{"formula": "Cs2AlTiO3N", "sg": "R3", "xc": "r2SCAN meta-GGA", "calculated smallest direct gap [eV]": 4.12}
{"formula": "tellurite (TeO2)", "experimental value": "optical gap = 3.7 eV (optical absorption)", "xc": "HSE06 hybrid DFT", "calculated smallest direct gap [eV]": 3.44, "bandgap calculated with spin–orbit coupling (SOC) [eV]": 3.40}
{"formula": "delafossite AgScO2", "sg": "R-3m", "experimental value": "optical gap = 3.8 eV (powder, diffuse reflectance)", "xc": "HSE06 hybrid DFT", "calculated smallest direct gap [eV]": 4.16, "bandgap calculated with spin–orbit coupling (SOC) [eV]": 3.53, "crystal density [g/cc]": 5.54, "decomposition energy (negative if stable) [meV/atom]": -28}
{"formula": "BaGaAlO4", "sg": "P63", "xc": "HSE06 hybrid DFT", "calculated smallest direct gap [eV]": 5.50}
{"formula": "Mg4HfN4", "sg": "P-43m", "xc": "HSE06 hybrid DFT", "calculated smallest direct gap [eV]": 3.95}
{"formula": "PbHfO3", "sg": "R3c", "experimental value": "PbHfO3 (perovskite, Pbam): band gap = 3.4 eV (optical measurement)", "xc": "HSE06 hybrid DFT", "calculated smallest direct gap [eV]": 4.08}
{"formula": "Ba2Sr(BO3)2", "sg": "C2/c", "xc": "r2SCAN0", "calculated smallest direct gap [eV]": 7.13, "crystal density [g/cc]": 4.76, "decomposition energy (negative if stable) [meV/atom]": 9}
{"formula": "YMnFeO5", "sg": "Pbam", "xc": "r2SCAN+U", "calculated smallest direct gap [eV]": 2.08}
{"formula": "BeXeF2", "sg": "C2221", "xc": "HSE06 hybrid DFT", "calculated smallest direct gap [eV]": 7.25, "bandgap calculated with spin–orbit coupling (SOC) [eV]": 6.78}
{"formula": "HfMo2O8", "sg": "P213", "xc": "HSE06 hybrid DFT", "calculated smallest direct gap [eV]": 5.10}
{"formula": "Cs2KSbF6", "sg": "I4/m", "xc": "rev-vdW-DF2", "calculated smallest direct gap [eV]": 4.35}
{"formula": "MgHgSn2As4", "sg": "I-4", "xc": "HSE06 hybrid DFT", "calculated smallest direct gap [eV]": 0.46}